DFT results

When MgSbSe2Br (C2/m) is calculated with rev-vdW-DF2, the volume is 26.1 Å³ per atom.

We ran r2SCAN meta-GGA on Mn<sub>3</sub>CrP<sub>4</sub> (Pm, no. 6) and found that its density is 5.19 g/cm³, its energy above competing phases is 15 meV/atom, its cohesive energy is 3.88 eV/atom and its states at Fermi level is 0.49 per eV per atom.

We ran r2SCAN meta-GGA on Fe<sub>8</sub>N<sub>7</sub> (R-3m, no. 166) and found that its volume is 11.0 Å³ per atom.

When Mg<sub>3</sub>B<sub>2</sub>N<sub>4</sub> (P-3m1, no. 164) is calculated with r2SCAN meta-GGA, the energy of formation is -0.93 eV per atom.

When Fe<sub>2</sub>NaO<sub>4</sub> (P2<sub>1</sub>/m, no. 11) is calculated with r2SCAN meta-GGA (remark: the magnetic order is undecided), the net moment is 0.00 μB per atom.

When NiCs<sub>2</sub>As<sub>2</sub> (Cmcm, no. 63) is calculated with HSE06 hybrid DFT, the calculated least direct gap is 1.77 eV.

We ran PBEsol+U+V on FeCa<sub>2</sub>F<sub>6</sub> (P-3m1, no. 164) and found that its d share of the valence-band top by PBEsol+U+V is 89 %, its mean U by linear response is 6.32 eV and its mean V to the ligands by linear response is 0.97 eV.

When krausite (KFe(SO<sub>4</sub>)<sub>2</sub>·H<sub>2</sub>O) is calculated with r2SCAN+rVV10, the calculated least direct gap is 1.96 eV.

When CuSr<sub>2</sub>F<sub>6</sub> (Cmce, no. 64) is calculated with DFT (PBE), the density is 4.19 g/cm³, the energy above competing phases is 0 meV/atom and the cohesive energy is 4.66 eV/atom. In the lab, CuSr2F6 (P-4b2) shows a density of 4.36 g/cm³ (X-ray density, X-ray powder diffraction).

We ran r2SCAN meta-GGA on In<sub>3</sub>Na<sub>2</sub> (P4<sub>1</sub>32, no. 213) and found that its density is 4.48 g/cm³, its cohesive energy is 2.02 eV/atom and its states at Fermi level is 0.28 per eV per atom.

We ran r2SCAN+rVV10 on FeOF (Pca2<sub>1</sub>, no. 29) and found that its calculated least direct gap is 2.02 eV.

We ran DFT (PBEsol) on Ni<sub>2</sub>KSe<sub>2</sub> (I4/mmm, no. 139) (compare: mixture) and found that its volume in PBEsol is 19.18 Å³ per atom, its formation energy in PBEsol is -0.535 eV per atom and its largest moment on an atom in PBEsol is 0.00 μB. When it is measured, the volume is 20.49 Å³/atom (diffraction).